Computed values

## Se4TaTl3 [I-43m]
PBEsol, from the elastic constants results
longitudinal sound velocity vl (polycrystalline average): 2.08 km/s
polycrystalline transverse sound velocity: 0.93 km/s
elastic Debye temperature: 92 K

## ErPt2Si2 [P4/nmm]
r2SCAN meta-GGA results
volumetric mass density: 12.05 g/cc
energy relative to competing phases: -57 meV atom⁻¹
electronic density of states at the Fermi level N(EF): 0.42 per eV per atom

## FeS [P321]
r2SCAN meta-GGA results
V/N: 15.0 A^3/atom
experiment: FeS (P-62c): volume = 15.10 Å³/atom (diffraction)

## Cu2Na2S4Zr [C2/m]
r2SCAN meta-GGA results
V/N: 18.5 A^3/atom

## CoCsKO3 [P2_1/m]
r²SCAN+U results
total magnetic moment per atom: 0.00 μB per atom

## niccolite (AsNi)
GGA-PBE results
formation energy: -0.28 eV per atom
experiment: formation enthalpy = -72 kJ/mol (hexagonal, 298 K)

## AlBaGeH [P3m1]
HSE06 hybrid DFT results
V/N: 21.4 A^3/atom
experiment: volume = 21.32 Å³/atom (300 K, diffraction)

## F3RbSn [R3m]
r²SCAN+rVV10 results
total magnetic moment per atom: 0.00 μB per atom

## cubic F6KRb2Y
GGA-PBE results
V/N: 21.3 A^3/atom

## ClLaO2Pb [P4/nmm]
r²SCANh results
formation energy: -2.60 eV per atom

## AgLi [Pmmn]
r2SCAN meta-GGA results
V/N: 16.4 A^3/atom
experiment: AgLi (Pm-3m): volume = 15.90 Å³/atom (diffraction)

## Ag3F8 [P-1]
r2SCAN meta-GGA results
V/N: 15.1 A^3/atom
experiment: Ag3F8 (P21/c): volume = 13.71 Å³/atom (diffraction)

## C2Ta3 [R-3m], NSP calculation
r2SCAN meta-GGA results
V/N: 12.7 A^3/atom

## AlNb3O6 [R-3]
r2SCAN meta-GGA results
V/N: 12.6 A^3/atom

## Mn2O8Rb3 [R-3m], double counting: following, kelvin: 600
PBEsol+DMFT at 600 K results
share of the density of states projected onto magnetic ions at the poorer gap edge in dynamical mean-field theory (0 if there is no gap or a wide band sets it): 0.0 %

## Ca3Co5O10 [P1]
r²SCAN+U results
V/N: 10.7 A^3/atom

## Cu5F18Mn4 [C2]
r2SCAN meta-GGA results
V/N: 11.9 A^3/atom

## BiI3O3Sr3 [P2_1/m], gap: HSE06
the Bethe-Salpeter equation (on r²SCAN's bands, from HSE06's gap) results
optical gap (first bright exciton, based on the HSE06 fundamental gap): 4.09 eV

## AlBe2F7 [R-3]
DD-r²SCANH results
DD-r2SCANH minimum direct gap minus fundamental gap: 0.19 eV

## F6LiNb [R-3]
r2SCAN meta-GGA results
volumetric mass density: 3.31 g/cc
energy relative to competing phases: -84 meV atom⁻¹
E_coh per atom: 5.04 eV per atom

## BiBr6Cs2Tl [C2/m]
r2SCAN meta-GGA results
volumetric mass density: 4.60 g/cc
energy relative to competing phases: 22 meV atom⁻¹
E_coh per atom: 2.75 eV per atom

## orthorhombic CrNdO3
GGA-PBE results
remark: 4f moments left out
total magnetic moment per atom: 0.00 μB per atom

## Cs2I9Tl7 [Fmmm]
GGA-PBE results
V/N: 77.1 A^3/atom

## AgBrCl [C2/m]
r²SCAN+rVV10 results
total magnetic moment per atom: 0.00 μB per atom